Calculated properties

According to a learned potential, on a structure that the potential relaxed and DFT didn't, Li2CdSnAs [P4/nmm] has an equilibrium volume V0 from ML force field relaxation only (no DFT relaxation) of 20.63 Å^3/atom, a MLIP formation energy (MLIP-relaxed structure, no DFT relaxation) of -0.397 eV atom⁻¹ and a MLIP energy above competing phases (MLIP-relaxed structure, no DFT relaxation) of 102 meV atom⁻¹.

At the LDA level, ZnC2 [P-3m1] shows a magnetic moment per atom of 0.0 μB/atom.

According to PBEsol, harmonic, LiRh2Sb [Fm-3m] (element: Sb) has a softest optical mode frequency at q = 0 in GGA-PBEsol (negative if unstable) of 169 cm-1, a GGA-PBEsol frequency of the top Gamma-point phonon excluding the LO shift of 399 cm-1, a minimum phonon wavenumber over wave vectors that double the unit cell (DFT-PBEsol, negative when imaginary) of 95 cm-1, a most negative imaginary-mode wavenumber calculated with the PBEsol functional (0 if none) of 0 cm-1, a highest phonon frequency calculated with PBEsol of 405 cm-1 and a PBEsol mean phonon frequency ⟨ω⟩ of 215 cm-1.

At the HSE level, Sc2S3 [C2/m] shows a mean atomic volume of 21 Å^3/atom.

At the r²SCAN level, NaPF6 [R-3] shows a magnetic moment per atom of 0.0 μB/atom.

According to GGA-PBEsol, CuScOS [P4/nmm] has a mean atomic volume of 13 Å^3/atom.

According to HSE06, on the structure from r2SCAN+rVV10, of the electrons alone, LiVRhGa [F-43m] has a refractive index from the HSE06 hybrid functional of 5.256 and a HSE06-calculated refractive-index anisotropy Δn of 0.000.

According to r²SCAN, MgAlSb [I4/mmm] (wavelength: 400, thickness: 10) has a lowest principal plasma energy of 3.67 eV, a lowest plasmon energy of 14.90 eV and a width of the spectral range with hyperbolic behavior of 0.00 eV.

According to r2SCAN+rVV10, BiTeI [P3m1] has a largest principal effective mass of holes of 0.89 mₑ, a splitting between the top two valence bands at the VBM of 0.76 eV, a smallest splitting between the lowest and next conduction bands near the conduction band minimum of 0.48 eV, a minimum VB1–VB2 splitting over states near the VBM of 0.65 eV, a heaviest directional mass among electrons and holes of 0.96 mₑ and a max(m*_DOS,e, m*_DOS,h) of 2.15 mₑ.

At the GGA-PBEsol level, Li2SrMg2Pt [P-3m1] shows a mean atomic volume of 23 Å^3/atom.

As measured, NaGaO2 (Pna21) has a volume of 13.12 Å³/atom (diffraction). At the r²SCAN level, NaGaO2 [I-42d] shows a mean atomic volume of 13 Å^3/atom.

According to r²SCAN, Re2BeAl [P4mm] has an E_form of -0.3 eV atom⁻¹.